Simulation summary

clinopyroxene MgGeO3 (C2/c) was studied in r2SCAN shifted to the HSE06 gap, where its RI (long-wavelength limit) equals 1.75, its optical dielectric constant equals 3.05, its index of refraction n for 589 nm light equals 1.77, its Δn(λ → ∞) equals 0.021, its birefringence (λ = 589 nm) equals 0.020 and its Vd equals 50. When MgGeO3 (phase not stated) is measured, the refractive index is 1.755 (at 589 nm, middle principal value). Ag2In2SiSe6 (Cc) was studied in r2SCAN+rVV10 shifted to the HSE06 gap, where its RI (long-wavelength limit) equals 2.65, its optical dielectric constant equals 7.05, its index of refraction n for 589 nm light equals 2.92, its Δn(λ → ∞) equals 0.052, its birefringence (λ = 589 nm) equals 0.077 and its lowest photon energy with direct absorption coefficient α_dir ≥ 1 μm⁻¹ equals 1.73 eV. Within r2SCAN shifted to the HSE06 gap, Cu4O(PO4)2 (Pnma) is found to have a RI (long-wavelength limit) of 1.86, an optical dielectric constant of 3.47, an index of refraction n for 589 nm light of 1.92, a Δn(λ → ∞) of 0.154, a birefringence (λ = 589 nm) of 0.171 and a Vd of 18. Within r2SCAN+U shifted to the HSE06 gap, MgCo2V2O8 (C2/m) is found to have a RI (long-wavelength limit) of 2.16, an optical dielectric constant of 4.68, an index of refraction n for 589 nm light of 2.25, a Δn(λ → ∞) of 0.105, a birefringence (λ = 589 nm) of 0.117 and a Vd of 18. Within r2SCAN shifted to the HSE06 gap, Li4VN3 (Ibca) is found to have a RI (long-wavelength limit) of 2.38, an optical dielectric constant of 5.66, an index of refraction n for 589 nm light of 2.53, a Δn(λ → ∞) of 0.137, a birefringence (λ = 589 nm) of 0.139 and a Vd of 12. CaNi2O4 (C2/c) was studied in r2SCAN+U shifted to the HSE06 gap, where its RI (long-wavelength limit) equals 2.35, its optical dielectric constant equals 5.51, its index of refraction n for 589 nm light equals 2.54, its Δn(λ → ∞) equals 0.251, its birefringence (λ = 589 nm) equals 0.309 and its lowest photon energy with direct absorption coefficient α_dir ≥ 1 μm⁻¹ equals 2.67 eV. KCdAsO4 (R-3) was studied in r2SCAN shifted to the HSE06 gap, where its RI (long-wavelength limit) equals 1.67, its optical dielectric constant equals 2.78, its index of refraction n for 589 nm light equals 1.69, its Δn(λ → ∞) equals 0.002, its birefringence (λ = 589 nm) equals 0.002 and its Vd equals 40. Ca2WO5 (P21/c) was studied in r2SCAN shifted to the HSE06 gap, where its RI (long-wavelength limit) equals 2.07, its optical dielectric constant equals 4.30, its index of refraction n for 589 nm light equals 2.14, its Δn(λ → ∞) equals 0.137, its birefringence (λ = 589 nm) equals 0.154 and its Vd equals 24. Within r2SCAN+rVV10 shifted to the HSE06 gap, C14H14Cl2N4Pb (P2/c) is found to have a RI (long-wavelength limit) of 1.87, an optical dielectric constant of 3.49, an index of refraction n for 589 nm light of 1.96, a Δn(λ → ∞) of 0.262, a birefringence (λ = 589 nm) of 0.353 and a Vd of 9.7. Cs4YF7 (C2/m) was studied in r2SCAN shifted to the HSE06 gap, where its RI (long-wavelength limit) equals 1.47, its optical dielectric constant equals 2.15, its index of refraction n for 589 nm light equals 1.48, its Δn(λ → ∞) equals 0.012, its birefringence (λ = 589 nm) equals 0.013 and its Vd equals 78. Within r2SCAN shifted to the HSE06 gap, BaTi3Nb4O17 (Cmcm) is found to have a RI (long-wavelength limit) of 2.24, an optical dielectric constant of 5.03, an index of refraction n for 589 nm light of 2.33, a Δn(λ → ∞) of 0.051, a birefringence (λ = 589 nm) of 0.049 and a Vd of 20. Within r2SCAN+rVV10 shifted to the HSE06 gap, C14H11F2N3S (P-1) is found to have a RI (long-wavelength limit) of 1.79, an optical dielectric constant of 3.22, an index of refraction n for 589 nm light of 1.84, a Δn(λ → ∞) of 0.278, a birefringence (λ = 589 nm) of 0.318 and a Vd of 21. Rb3Ru2O6 (R3) was studied in r2SCAN shifted to the HSE06 gap, where its RI (long-wavelength limit) equals 2.46, its optical dielectric constant equals 6.04, its index of refraction n for 589 nm light equals 1.26, its Δn(λ → ∞) equals 1.239, its birefringence (λ = 589 nm) equals 2.036 and its lowest photon energy with direct absorption coefficient α_dir ≥ 1 μm⁻¹ equals 1.58 eV. Cd2ZnTe3 (Cc) was studied in r2SCAN+rVV10 shifted to the HSE06 gap, where its RI (long-wavelength limit) equals 2.70, its optical dielectric constant equals 7.31, its index of refraction n for 589 nm light equals 3.05, its Δn(λ → ∞) equals 0.011, its birefringence (λ = 589 nm) equals 0.018 and its lowest photon energy with direct absorption coefficient α_dir ≥ 1 μm⁻¹ equals 1.80 eV. Hg2PuCl8 (P-1) was studied in r2SCAN+rVV10 shifted to the HSE06 gap, where its RI (long-wavelength limit) equals 1.98, its optical dielectric constant equals 3.91, its index of refraction n for 589 nm light equals 2.08, its Δn(λ → ∞) equals 0.172, its birefringence (λ = 589 nm) equals 0.210 and its lowest photon energy with direct absorption coefficient α_dir ≥ 1 μm⁻¹ equals 2.26 eV. Within r2SCAN+U+rVV10 shifted to the HSE06 gap, CsNiIrBr6 (P312) is found to have a RI (long-wavelength limit) of 1.94, an optical dielectric constant of 3.77, an index of refraction n for 589 nm light of 2.01, a Δn(λ → ∞) of 0.062, a birefringence (λ = 589 nm) of 0.086 and a Vd of 16. LiBrCl4 (P-1) was studied in r2SCAN+rVV10 shifted to the HSE06 gap, where its RI (long-wavelength limit) equals 2.17, its optical dielectric constant equals 4.72, its index of refraction n for 589 nm light equals 2.36, its Δn(λ → ∞) equals 0.927, its birefringence (λ = 589 nm) equals 1.188 and its Vd equals 7.5. PaS3 (P2_1/m) was studied in r2SCAN+rVV10 shifted to the HSE06 gap, where its RI (long-wavelength limit) equals 3.16, its optical dielectric constant equals 9.96, its index of refraction n for 589 nm light equals 4.24, its Δn(λ → ∞) equals 0.723, its birefringence (λ = 589 nm) equals 1.829 and its lowest photon energy with direct absorption coefficient α_dir ≥ 1 μm⁻¹ equals 1.92 eV. LiUO2(PO4) (P-1) was studied in r2SCAN shifted to the HSE06 gap, where its RI (long-wavelength limit) equals 1.71, its optical dielectric constant equals 2.92, its index of refraction n for 589 nm light equals 1.74, its Δn(λ → ∞) equals 0.064, its birefringence (λ = 589 nm) equals 0.063 and its Vd equals 34. Within r2SCAN shifted to the HSE06 gap, Cs2RbIF6 (P-1) is found to have a RI (long-wavelength limit) of 1.56, an optical dielectric constant of 2.43, an index of refraction n for 589 nm light of 1.58, a Δn(λ → ∞) of 0.134, a birefringence (λ = 589 nm) of 0.144 and a Vd of 47. orthorhombic Ba2SiO4 (Pnma) was studied in r2SCAN shifted to the HSE06 gap, where its RI (long-wavelength limit) equals 1.79, its optical dielectric constant equals 3.22, its index of refraction n for 589 nm light equals 1.82, its Δn(λ → ∞) equals 0.024, its birefringence (λ = 589 nm) equals 0.025 and its Vd equals 53. Experimentally, it has a refractive index of 1.81 (at 589 nm, least principal value, immersion). Within r2SCAN+rVV10 shifted to the HSE06 gap, C4H10N16O8 (P-1) is found to have a RI (long-wavelength limit) of 1.80, an optical dielectric constant of 3.24, an index of refraction n for 589 nm light of 1.85, a Δn(λ → ∞) of 0.398, a birefringence (λ = 589 nm) of 0.461 and a Vd of 19. Within r2SCAN shifted to the HSE06 gap, scheelite-type AgTcO4 is found to have a RI (long-wavelength limit) of 2.40, an optical dielectric constant of 5.77, an index of refraction n for 589 nm light of 2.58, a Δn(λ → ∞) of 0.076, a birefringence (λ = 589 nm) of 0.117 and a Vd of 8.7. CsLiZnTe2 (I-4m2) was studied in r2SCAN+rVV10 shifted to the HSE06 gap, where its RI (long-wavelength limit) equals 2.38, its optical dielectric constant equals 5.69, its index of refraction n for 589 nm light equals 2.58, its Δn(λ → ∞) equals 0.051, its birefringence (λ = 589 nm) equals 0.079 and its lowest photon energy with direct absorption coefficient α_dir ≥ 1 μm⁻¹ equals 2.57 eV.